First-principles data

formula	space group	case	observed	method	remark	result
Lu(OH)3 (lutetium hydroxide)	P6_3, no. 173	-	-	r²SCAN+rVV10	-	volume 9 Å³ per atom
Sr2MnGaO5	P1, no. 1	-	-	r2SCAN	-	mass per unit volume 5.26 g/cm^3; energy relative to competing phases 48 meV/atom; cohesive energy (E_coh) 5.22 eV per atom
Sc3Pt4Si4	Immm, no. 71	-	-	r2SCAN	-	mass per unit volume 9.60 g/cm^3; energy relative to competing phases 21 meV/atom; cohesive energy (E_coh) 6.01 eV per atom; Fermi-level density of states 0.32 per eV per atom
La2CoH2	I4/mmm, no. 139	-	-	PBE	-	max. atomic moment 0.90 Bohr magnetons; μ_0M 0.00 T; absolute DOS spin polarization at E_F 0.0 %; energy gain of the FM state over the most stable alternative spin configuration -4 meV per magnetic atom
YAlF6	Fm-3m, no. 225	-	-	G₀W₀@r²SCAN, before the exciton	-	computed fundamental gap from G0W0 without electron–hole interaction 12.17 eV
LuGaO3	R-3, no. 148	-	-	HSE06	-	formation energy -2.7 eV per atom
Rb3Au3Bi2	R-3m	-	-	HSE06	-	computed minimum direct energy gap 1.64 eV
MnRh2N	I4/mmm, no. 139	-	-	PBE	-	total magnetic moment per atom 0.6 μB per atom
Heusler ScPt2Al	-	compare: mixture	-	RPBE	-	RPBE equilibrium volume 16.68 Å³ per atom; E_form (GGA-RPBE) -1.095 eV per atom
RbBrCl	I4/mmm, no. 139	-	-	HSE06	-	computed E_g 3.3 eV
TaMn2	Fd-3m, no. 227	no spin	-	PBE	-	bulk elastic modulus 260 GPa
K2CuSb	Cmcm	-	-	r2SCAN	-	volume 32 Å³ per atom
Mn3CoSi	P213	-	-	r²SCAN+rVV10	the magnetic order is undecided	max. atomic moment 3.51 Bohr magnetons; μ_0M 0.65 T; absolute DOS spin polarization at E_F 30 %; energy gain of the FM state over the most stable alternative spin configuration -70 meV per magnetic atom
Rb2PdS3	C2/c, no. 15	-	-	optB86b-vdW	-	mass per unit volume 3.76 g/cm^3; energy relative to competing phases 13 meV/atom
Sc4ZrSi5	Cmcm, no. 63	-	-	PBE	-	total magnetic moment per atom 0.0 μB per atom
rock-salt rubidium fluoride	-	-	band gap 10.3 eV, density 3.844 g/cm³ (NaCl structure, 298 K, X-ray density, X-ray diffraction)	HSE06	-	computed minimum direct energy gap 7.62 eV; mass per unit volume 3.77 g/cm^3